DFT results

r2SCAN+rVV10 predicts that LaCoGe2 (No. 63) has a density of states within about 0.2 eV of the Fermi level of 0.541 states/eV per atom.

OFR2 gives Sn substituting for Mg in MgZrRhZn (F-43m) (1 in 8) (remark: doubtful: it includes the strain energy of another functional's geometry) a substitution energy of -0.39 eV.

PBEsol predicts that Rb2CaZn2Se2S2 (No. 8) has a bulk modulus of 29 GPa.

r²SCAN predicts that Mg2IrSi2 (100) (No. 127) (d_slab = 12.4 Å) has a density of states within about 0.2 eV of the Fermi level of 0.399 states/eV per atom.

r²SCAN gives a gallium-for-antimony substitution in NiAs-type CoSb (1 in every 16 substituted) a substitution energy of 0.33 eV.

r²SCAN predicts that Y2Au2Pb (P42/mnm) has a lattice constant a of 7.996 Å and a lattice constant c of 7.477 Å.

PET-MAD-S 1.6+D3(BJ) (machine-learned potential) gives ZnHg2SSe2 (No. 36) a volume of 25.5 Å³ per atom.

PBEsol predicts that the (010) surface of MgAgInSe3 (Cm) (6.4 Å film) has an ionization energy of 5.51 eV.

PBEsol predicts that Mg2Hf2Ti (110) (No. 139) (d_slab = 8.5 Å) has a surface energy of 1.54 J/m².

r²SCAN predicts that MnPtCuAl (110) (No. 216) (d_slab = 6.4 Å) has a surface energy of 1.48 J/m².

PBEsol predicts that the (110) surface of LiLuNiGe (F-43m) (4.3 Å film) has a theoretical band gap of 0.00 eV.

MGGAC gives a neutral missing calcium atom (15-fold site) in Ca2GaAl2 (No. 12) (calculated in a cell of 30 atoms) a density of states within about 0.4 eV of the Fermi level of 0.424 states/eV per atom.

HSE06 gives the (11-20) surface of TlMnAsI6 (P312) (11.0 Å film) a magnetic moment of 0.56 μB per atom.

optB88-vdW gives an isolated sheet of Nb2Se3 (No. 156) (N = 3 layers) a density of states within about 0.2 eV of the Fermi level of 0.501 states/eV per atom.

HSE06 gives Pt5CuP (No. 123) a density of states within about 0.4 eV of the Fermi level of 0.541 states/eV per atom.

LDA gives PdNiGe (No. 129) a density of states within about 0.4 eV of the Fermi level of 0.230 states/eV per atom.

PBEsol+DMFT predicts that a neutral hydrogen interstitial defect in Ni4CuIn (No. 216) (calculated in a cell of 24 atoms) (remark: not the ground state) has a largest lasting moment of a d shell in the paramagnet of 0.169 μB and a largest instantaneous moment of a d shell of 1.002 μB.

HSE06+D3 predicts that an isolated sheet of ZrSnS2Se2 (No. 12) (N = 3 layers) has a mean distance to the nearest neighbour of 2.601 Å, a height between the outermost atoms of 15.72 Å and a mean spacing of the layers of 6.260 Å.

SevenNet-l3i5 (machine-learned potential) gives Zn4SiGe3As8 (No. 5) a bulk modulus of 58 GPa.

r²SCAN gives BaPdCl4 (010) (No. 60) (d_slab = 6.2 Å) an ionization energy of 5.99 eV.

HSE06 predicts that the (110) surface of RhAuCuZn (F-43m) (10.6 Å film) (remark: doubtful: it includes the strain energy of another functional's geometry) has a surface energy of 1.45 J/m².

r2SCAN+SOC predicts that FrKI2 (10-10) (No. 166) (d_slab = 9.0 Å) (remark: doubtful: it includes the strain energy of another functional's geometry) has a surface energy of 0.20 J/m².

PBEsol+DMFT predicts that Ba2MoCrO6 (No. 225) has a largest lasting moment of a d shell in the paramagnet of 2.731 μB and a largest instantaneous moment of a d shell of 2.927 μB.

PBEsol predicts that NdO2 (010) (No. 12) (d_slab = 4.0 Å) has a largest spin moment on one atom of 2.814 μB.

Measurements on PtCu3 (Pm-3m) find a formation enthalpy of -43.19 kJ/mol (powder, direct synthesis calorimetry). LDA predicts that PtCu3 (No. 139) (remark: doubtful: it includes the strain energy of another functional's geometry) has a formation energy of -0.10 eV per atom.

HSEsol gives a neutral Cr vacancy in WCr2 (Fd-3m) (24-atom cell) a density of states within about 0.4 eV of the Fermi level of 0.673 states/eV per atom.

r²SCAN predicts that HfMoSb4 (010) (No. 8) (d_slab = 3.6 Å) has a mean distance to the nearest neighbour of 2.685 Å, a distance between the film's outermost nuclei of 3.671 Å and a shortest distance between two atoms of 2.598 Å.

HSE06 predicts that a nitrogen-for-oxygen substitution (site 1 of 3) in WO3 (No. 57) (1 in every 24 substituted) has a lattice constant a of 3.889 Å, a lattice constant b of 7.686 Å, a lattice constant c of 7.461 Å, a mean distance from the doped site to its 2 nearest neighbours of 1.935 Å and a change in volume per atom of 0.430 %.

PET-OMAD-S (machine-learned potential) gives a tin-for-mercury substitution (10-fold site) in Ba3Hg10In (No. 12) (1 in every 20 substituted) a substitution energy of -0.06 eV.

r2SCAN-L gives CsRbCa2As2 (No. 99) an onset of strong absorption (10 per μm) of 2.367 eV, a reflectance at 589 nm of 26.77 %, a refractive index at 589 nm of 3.131, an extinction coefficient at 589 nm of 0.188, a refractive index at 193 nm of 0.998 and an extinction coefficient at 193 nm of 1.194.

AM05 predicts that NaCaNi4In4 (P-1) (remark: doubtful: it includes the strain energy of another functional's geometry) has a formation energy of -0.10 eV per atom.

r²SCAN predicts that Hf5MnRh4 (110) (No. 123) (d_slab = 6.8 Å) has a theoretical band gap of 0.00 eV.